Computed values

In experiments on Na2S (Fm-3m), the volume is 23.39 Å³/atom (diffraction). According to PET-OMat-S+D3(BJ) (machine-learned potential), antifluorite Na2S (space group #225) has a volume of 22.3 Å^3/atom.
According to DFT (PBEsol), Be3HgS2Se2 (space group R3m) has a mass density of 5.197 g/cc, a mean distance to the closest neighbouring atom of 2.186 Å, an a-axis lattice constant of 3.650 Å, a c-axis length of 37.36 Å and an average nearest-neighbor distance at the 4-coordinate Hg site of 2.588 Å.
At the DFT (PBE) level, ScIn2GaO6 (space group R3) shows an a-axis lattice constant of 5.384 Å, a c-axis length of 14.36 Å, a mass density of 6.088 g/cc and a mean distance to the closest neighbouring atom of 2.045 Å.
At the DFT (LDA) level, In2PAs (space group P-4m2) shows a volume of 25.8 Å^3/atom.